Calculated properties

compound & symmetry & system & observed & method & remark & result \\
\hline
ordered In₂S₂.₅Te₀.₅ & C2/m & - & - & PET-OMAD-S (machine-learned potential) & - & shear modulus (Hill average) 21.27 GPa; Young's modulus (Hill average) 55.08 GPa; Poisson's ratio (Hill average) 0.295; longitudinal speed of sound in a polycrystal 3.769 km/s; transverse speed of sound in a polycrystal 2.034 km/s; elastic Debye temperature 233.9 K \\
InPdPt & C2/m & - & - & DFT-PBEsol & - & longitudinal speed of sound in a polycrystal 4.239 km/s; transverse speed of sound in a polycrystal 2.001 km/s; elastic Debye temperature 264.5 K \\
V6CoPd & Pm-3 & - & - & DFT (LDA) & - & density of states within about 0.2 eV of the Fermi level 1.214 states/eV per atom \\
Sr₂SeH₂ & I4/mmm & under +6.75% shear between [110] and [001] & - & PET-OMat-S (machine-learned potential) & - & energy relative to the unstrained cell 4.101 meV/atom; shear stress 1.022 GPa \\
ordered PtI₁.₂₅Br₀.₇₅ & P1 & - & - & DFT-r2SCAN & - & static permittivity 7.4 \\
TiNbC & Pmmn & - & - & SCAN+rVV10 & doubtful: it includes the strain energy of another functional's geometry & energy of formation -0.64 eV per atom \\
RuLiSb₂O₆ & R3 & lattice fixed to that of LiRuBi₂O₆ & - & SevenNet-l3i5 (machine-learned potential) & - & lowest optical phonon at the zone centre (negative if imaginary) 51.39 cm⁻¹ \\
Hg₂Zn₂SSeTe₂ & Cmm2 & - & - & TASK & - & mean electron mass 0.09 electron masses \\
SnCuNi₂ & P4/mmm & - & - & DFT-PBEsol & - & density of states within about 0.4 eV of the Fermi level 0.517 states/eV per atom \\
CuAg & P4/mmm & - & - & N12 & - & elastic constant C13 103.3 GPa; elastic constant C33 131.4 GPa; elastic constant C44 59.36 GPa; Poisson's ratio (Hill average) 0.353; longitudinal speed of sound in a polycrystal 4.097 km/s; transverse speed of sound in a polycrystal 1.950 km/s \\
Ir₅Ta₃ & Amm2 & external pressure of 12 GPa & - & PET-MAD-S 1.6 (machine-learned potential) & without LO-TO splitting & top optical phonon 227 cm⁻¹ \\
Tl₃PS₃ & R3m & - & - & PET-OMat-S (machine-learned potential) & - & energy of formation -0.34 eV per atom \\
BiEu₂Sb₂ & Immm & - & - & DFT-PBEsol & - & density 8.430 g/cm³; mean distance to the nearest neighbour 3.186 Å; lattice constant a 4.412 Å; lattice constant b 7.669 Å; lattice constant c 8.808 Å; mean distance from the Eu site to its 8 nearest neighbours 3.326 Å \\
L10 AuCu & P4/mmm & +1% uniaxial strain along [100] & unstrained AuCu (P4/mmm): volume = 14.39 Å³/atom (diffraction) & PET-OMAD-S (machine-learned potential) & - & volume 14.2 Å³ per atom \\
Ru₂MnTa & P4/mmm & - & - & MACE-MPA-0 (machine-learned potential) & - & lowest optical phonon at the zone centre (negative if imaginary) 108.8 cm⁻¹ \\
Zn₅Fe & R32 & - & - & DFT-r2SCAN & not the ground state & net moment 0.44 μB per atom \\
CdI2-type silicon(IV) sulfide & - & +0.75% uniaxial deformation along [11-20] & - & r²SCAN+D3(BJ) & - & energy relative to the unstrained cell 0.605 meV/atom; uniaxial stress, positive in tension 1.496 GPa \\
K₄Br₂IClF₄ & Amm2 & - & - & r²SCAN+SOC & - & mean electron mass 1.26 electron masses \\
ZnSiAsP & I212121 & - & - & optB86b-vdW & - & computed band gap 1.15 eV \\
RuMoZr & I4mm & lattice fixed to that of ZrTaRu & - & SOGGA & - & computed band gap 0.00 eV \\
Zn₃Mg₂Se₄Te & Imm2 & external pressure of 2 GPa & - & SevenNet-0 (machine-learned potential) & - & volume 25.2 Å³ per atom \\
TiZrRa₂O₆ & Fm-3m & - & - & PBEsol+U & - & mean electron mass 0.63 electron masses \\
Mo₂TiZrSi₄ & Pm & - & - & LDA+SOC & doubtful: it includes the strain energy of another functional's geometry & energy of formation -0.58 eV per atom \\
Ti₂Si & P-62m & - & - & PBEsol+DMFT & - & largest lasting moment of a d shell in the paramagnet 0.137 μB; largest instantaneous moment of a d shell 1.647 μB; mass enhancement of the quasiparticles 1.192 \\
ordered In₀.₅Al₀.₅O & Pna2₁ & - & - & DFT-HSE06 & - & volume 16.2 Å³ per atom \\
NaTlInNbTe4 & I222 & - & - & DFT-r2SCAN & - & energy of formation -0.50 eV per atom \\
Zn₂K₂STe₂ & C2/m & - & - & rev-vdW-DF2 & - & computed band gap 1.40 eV \\
In4GaAl3As8 & I-4m2 & - & - & DFT-HSE06 & - & computed band gap 1.21 eV \\
CaBaSbF & P4/nmm & - & - & DFT-PBEsol & - & bulk modulus 35 GPa \\
BaSrTe2 & P4/mmm & at 1 GPa & - & PET-OMAD-S (machine-learned potential) & - & mean lattice thermal conductivity at 300 K 6.128 W/(m K); lattice thermal conductivity across the c axis at 300 K 6.490 W/(m K); lattice thermal conductivity along the c axis at 300 K 5.404 W/(m K); mean lattice thermal conductivity at 300 K with a single isotope of each element 6.228 W/(m K) \\
VTiGe & P4/nmm & - & - & TM & - & volume 14.8 Å³ per atom \\
W4SiGe7 & Imm2 & - & - & BLYP & - & density of states within about 0.4 eV of the Fermi level 0.255 states/eV per atom \\